Calculated properties

According to DFT-PBEsol, the V_{Mg}× defect in MgCd2SeTe2 (C2, No. 5) (supercell of 24 atoms) has a theoretical largest eigenvalue gap in the neighborhood of the Fermi level of 0.461 eV and a theoretical energy gap between occupied and unoccupied states of 0.000 eV. According to SOGGA, the Ca_{K} defect in K2Na3AuO4 (C2/m, No. 12) (1 of 6 replaced) (remark: doubtful: the moment doesn't fit the electron count, so bands are partly filled on this k-mesh) has a theoretical largest eigenvalue gap in the neighborhood of the Fermi level of 1.406 eV and a theoretical energy gap between occupied and unoccupied states of 0.000 eV. According to DFT (r2SCAN), the Ge_{Al} defect in BiAlB2O6 (C2, No. 5) (1 of 4 replaced) (remark: doubtful: it relaxed to a cell whose proportions differ from the given one's by over 8%) has a theoretical largest eigenvalue gap in the neighborhood of the Fermi level of 3.551 eV and a theoretical energy gap between occupied and unoccupied states of 0.586 eV. According to hybrid DFT (HSE06), the V_{Bi}× defect in CsBiO2 (C2/c, No. 15) (supercell of 32 atoms) has a theoretical largest eigenvalue gap in the neighborhood of the Fermi level of 1.515 eV, a theoretical energy gap between occupied and unoccupied states of 1.515 eV, a total magnetization of the cell of 1 μB and a maximum spin magnetic moment on a single atom of 0.317 μB. According to DFT-PBEsol, Li4SSe (P4/mmm) has a theoretical largest eigenvalue gap in the neighborhood of the Fermi level of 2.801 eV and a theoretical energy gap between occupied and unoccupied states of 2.801 eV. According to sX-LDA, the S_{Cl}× defect in chromium sulfide chloride (Pmmn, No. 59) (supercell of 24 atoms) (remark: doubtful) has a theoretical largest eigenvalue gap in the neighborhood of the Fermi level of 1.063 eV, a theoretical energy gap between occupied and unoccupied states of 1.063 eV, a total magnetization of the cell of 23 μB and a maximum spin magnetic moment on a single atom of 3.442 μB. According to r2SCANh, K3H2GeNO3 (P-1) has a theoretical largest eigenvalue gap in the neighborhood of the Fermi level of 4.687 eV and a theoretical energy gap between occupied and unoccupied states of 4.687 eV. According to evGW@r2SCAN, 21R-silicon carbide (R3m, No. 160) has a theoretical largest eigenvalue gap in the neighborhood of the Fermi level of 2.840 eV and a theoretical energy gap between occupied and unoccupied states of 2.840 eV. Experimentally, it has a band gap of 2.86 eV (21R, exciton energy gap, at 4.2 or 6 K). At the HISS level, K2YBiS4 (P2/m, No. 10) shows a theoretical largest eigenvalue gap in the neighborhood of the Fermi level of 3.092 eV and a theoretical energy gap between occupied and unoccupied states of 3.092 eV. At the hybrid DFT (HSE06) level, Cs2CdSnCl6 (Fm-3m, No. 225) shows a theoretical largest eigenvalue gap in the neighborhood of the Fermi level of 2.645 eV and a theoretical energy gap between occupied and unoccupied states of 2.645 eV. At the MN15 level, the V_{O}× defect (site 3 of 8) in Na2Te3Mo3O16 (C2, No. 5) (supercell of 24 atoms) (remark: doubtful: a hybrid seldom loses a moment, so this one has probably kept a false state from its start) shows a theoretical largest eigenvalue gap in the neighborhood of the Fermi level of 4.465 eV, a theoretical energy gap between occupied and unoccupied states of 4.465 eV, a total magnetization of the cell of 0.000 μB and a maximum spin magnetic moment on a single atom of 0.847 μB. Experimentally, undoped Na2Te3Mo3O16 (C2) has a band gap of 2.95 eV. At the HSEsol level, γ-TeO2 (P212121) shows a theoretical largest eigenvalue gap in the neighborhood of the Fermi level of 4.181 eV and a theoretical energy gap between occupied and unoccupied states of 4.181 eV. Experimentally, TeO2 (amorphous) has an optical gap of 3.44 eV. At the HSE12 level, the Ge_{Si} defect in Ra2Si (Fm-3m, No. 225) (1 of 8 replaced) shows a theoretical largest eigenvalue gap in the neighborhood of the Fermi level of 0.312 eV and a theoretical energy gap between occupied and unoccupied states of 0.312 eV. According to hybrid DFT (HSE06), the Ga_{In} defect in 3R-copper indium oxide (1 of 7 replaced) has a theoretical largest eigenvalue gap in the neighborhood of the Fermi level of 1.760 eV and a theoretical energy gap between occupied and unoccupied states of 1.760 eV. According to r2SCAN+rVV10, the As_{Se} defect in ordered MoSe0.5Te1.5 (P2/m, No. 10) (1 of 4 replaced) has a theoretical largest eigenvalue gap in the neighborhood of the Fermi level of 0.225 eV and a theoretical energy gap between occupied and unoccupied states of 0.000 eV. At the hybrid DFT (HSE06) level, the Mo_{Cu}× defect in Cu2MoTe4 (I-4, No. 82) (supercell of 35 atoms) shows a theoretical largest eigenvalue gap in the neighborhood of the Fermi level of 0.744 eV, a theoretical energy gap between occupied and unoccupied states of 0.744 eV, a total magnetization of the cell of 1 μB and a maximum spin magnetic moment on a single atom of 0.800 μB. At the hybrid DFT (HSE06) level, the Cd_{In} defect (site 1 of 2) in ZnIn2GeO6 (R3, No. 146) (1 of 8 replaced) (remark: doubtful: the run may have ended in a false, metastable or unconverged electronic or spin state) shows a theoretical largest eigenvalue gap in the neighborhood of the Fermi level of 2.618 eV, a theoretical energy gap between occupied and unoccupied states of 0.000 eV and a maximum spin magnetic moment on a single atom of 0.141 μB. According to DFT (r2SCAN), the V_{Zn}× defect in ZnBiInS4 (Imma, No. 74) (supercell of 28 atoms) (remark: doubtful: the moment doesn't fit the electron count, so bands are partly filled on this k-mesh) has a theoretical largest eigenvalue gap in the neighborhood of the Fermi level of 0.870 eV and a theoretical energy gap between occupied and unoccupied states of 0.000 eV. According to DFT (r2SCAN), InAl2As3 (Cc, No. 9) has a theoretical largest eigenvalue gap in the neighborhood of the Fermi level of 1.702 eV and a theoretical energy gap between occupied and unoccupied states of 1.702 eV. At the SOGGA level, Mg3Al2GeO8 (Cm, No. 8) shows a theoretical largest eigenvalue gap in the neighborhood of the Fermi level of 2.812 eV and a theoretical energy gap between occupied and unoccupied states of 2.812 eV. At the hybrid DFT (HSE06) level, the V_{Si}× defect in Cu2In2SiS6 (Cc, No. 9) (supercell of 44 atoms) shows a theoretical largest eigenvalue gap in the neighborhood of the Fermi level of 1.444 eV and a theoretical energy gap between occupied and unoccupied states of 0.000 eV. According to hybrid DFT (HSE06), the Al_{Sn} defect (5-fold site) in PbSnSSe (Cm, No. 8) (1 of 6 replaced) has a theoretical largest eigenvalue gap in the neighborhood of the Fermi level of 1.028 eV and a theoretical energy gap between occupied and unoccupied states of 0.000 eV. At the SCAN0 level, K2H6CoP2O8 (C2/m, No. 12) shows a theoretical largest eigenvalue gap in the neighborhood of the Fermi level of 6.659 eV, a theoretical energy gap between occupied and unoccupied states of 6.659 eV and a maximum spin magnetic moment on a single atom of 2.791 μB. At the r2SCAN0 level, the V_{Zr}× defect in Mg2ZrTiN4 (P2/m, No. 10) (supercell of 48 atoms) (remark: doubtful) shows a theoretical largest eigenvalue gap in the neighborhood of the Fermi level of 1.023 eV. At the hybrid DFT (HSE06) level, the W_{Ni} defect in 2H-barium nickelate (1 of 6 replaced) shows a theoretical largest eigenvalue gap in the neighborhood of the Fermi level of 2.452 eV, a theoretical energy gap between occupied and unoccupied states of 2.452 eV, a total magnetization of the cell of 2 μB and a maximum spin magnetic moment on a single atom of 0.832 μB. According to optB88-vdW, the I_{Se} defect in AgAl3As2Se2 (P-4m2, No. 115) (12.5% I-doped) has a theoretical largest eigenvalue gap in the neighborhood of the Fermi level of 1.062 eV and a theoretical energy gap between occupied and unoccupied states of 0.000 eV. At the HSE06+D3(BJ) level, the V_{Br}× defect in SbTeBr (C2/m, No. 12) (supercell of 36 atoms) shows a theoretical largest eigenvalue gap in the neighborhood of the Fermi level of 0.590 eV and a theoretical energy gap between occupied and unoccupied states of 0.000 eV. At the DD-PBE0 level, Mg2CdZn4O7 (R3m, No. 160) shows a theoretical largest eigenvalue gap in the neighborhood of the Fermi level of 2.653 eV and a theoretical energy gap between occupied and unoccupied states of 2.653 eV. At the PBE0 level, the Fe_{Ti} defect in 1T-titanium disulfide (11.1% Fe-doped) (remark: doubtful: the moment doesn't fit the electron count, so bands are partly filled on this k-mesh) shows a theoretical largest eigenvalue gap in the neighborhood of the Fermi level of 0.757 eV, a theoretical energy gap between occupied and unoccupied states of 0.000 eV, a total magnetization of the cell of 1 μB and a maximum spin magnetic moment on a single atom of 1.361 μB. Experiment gives TiS2 (P-3m1) a band gap of 0.3 eV (give or take 0.1, an indirect gap, at an unstated temperature, by angle-resolved photoemission, on a nearly stoichiometric sample). According to PBEsol0, Ga substituting for In (site 5 of 6) in In6Al2P5Sb3 (Pm) (1 in 12) has a theoretical largest eigenvalue gap in the neighborhood of the Fermi level of 0.860 eV and a theoretical energy gap between occupied and unoccupied states of 0.860 eV. At the r2SCANh level, Rb6Zr3S2F16 (P1) (close pair) shows a theoretical largest eigenvalue gap in the neighborhood of the Fermi level of 3.769 eV and a theoretical energy gap between occupied and unoccupied states of 3.769 eV. At the hybrid DFT (HSE06) level, ordered Zr0.5Ti0.5O2 (I41md, No. 109) shows a theoretical largest eigenvalue gap in the neighborhood of the Fermi level of 3.899 eV and a theoretical energy gap between occupied and unoccupied states of 3.899 eV. Experiment gives Zr0.5Ti0.5O2 (alloy, Pbcn) a band gap of 3.65 eV (diffuse reflectance at room temperature).